compound; space group; system; expt.; functional; result
K₄SrU₃O₁₂; Im-3m; -; volume = 16.23 Å³/atom (diffraction); PBE; V/N 16.9 Å3/atom
vanadium(III) oxyfluoride (VOF); P2₁3; -; -; r2SCAN+rVV10; "maximum on-site magnetic moment 1.59 Bohr magnetons; Js 0.79 T; min(E_non-FM) − EFM 84 meV per magnetic atom"
LiFeCr₂O₈; C2/m; -; -; r2SCAN+U; magnetic moment per atom 0.00 μB/atom
RbKLuYO₄; Pmma; -; -; HSE06; calculated minimum vertical gap between the valence and conduction bands 5.35 eV
K₂BaAu₃Bi₃; P6₃/mcm; -; -; r2SCAN; "density 7.84 g/cc; formation energy with respect to competing phases 39 meV/atom; crystal binding energy relative to isolated atoms 2.85 eV atom⁻¹; DOS at the Fermi level 0.76 per eV per atom"
Hg₂CrMoF₆; I4/mmm; -; -; PBE; calculated energy band gap 0.00 eV
CaMgBeN2; P4/nmm; -; -; r2SCAN+rVV10; calculated energy band gap 1.38 eV
W2TeSeS2; Pmn21; -; -; r2SCAN+D4; V/N 20.6 Å3/atom
Li₂SrAs₂; I4/mmm; -; -; r2SCAN+rVV10; "B 46 GPa; modulus of rigidity (G) 39 GPa; Young's modulus E 91 GPa"
FeTcF7; P-1; transition: Néel; -; PBE force theorem, mean field; T_N (MFA, magnetic force theorem) 674 K
Cs3VCl2F4; P4/mmm; -; -; r2SCAN+U; density 4.17 g/cc
LiZnNiF₆; Cmm2; -; -; r2SCAN+U; formation enthalpy -2.40 eV atom⁻¹
CsH₄IF₄; R3; -; -; PBE; formation enthalpy -1.57 eV atom⁻¹
Ca₂Mg₃CdN₄; P3m1; -; -; r2SCAN+rVV10; V/N 13.6 Å3/atom
Na₄MnOF₄; R3m; -; -; r2SCAN; magnetic moment per atom 0.00 μB/atom
ErS2; I4/mcm; -; -; r2SCAN; formation enthalpy -1.63 eV atom⁻¹